Simulation summary

[r²SCAN] Cu16 Fe1 S8 Se24 Sn8 Zn7 in P1, #1 (remark: the magnetic order is undecided): largest atomic moment = 3.23 μB, magnetisation = 0.03 T, lead of parallel spins over the best other order = -1 meV per magnetic atom
[r²SCAN] Co1 Mn3 Ru9 in P1, #1: largest atomic moment = 3.55 μB, magnetisation = 0.00 T, size of the spin polarisation at Fermi level = 0.00 %, lead of parallel spins over the best other order = -107 meV per magnetic atom
[r²SCAN] Fe1 Ge3 Mn4 in P6322, #182: largest atomic moment = 3.46 μB, magnetisation = 1.58 T, size of the spin polarisation at Fermi level = 9 %, lead of parallel spins over the best other order = 31 meV per magnetic atom; vs lab value: Mn0.8Fe0.2Ge0.6 (alloy, P63/mcm): saturation moment per atom 1.469 μB (saturation moment per metal atom)
[r²SCAN] La1 N2 Ti2 in Immm, #71: largest atomic moment = 0.18 μB, magnetisation = 0.00 T, size of the spin polarisation at Fermi level = 0.00 %, lead of parallel spins over the best other order = -20 meV per magnetic atom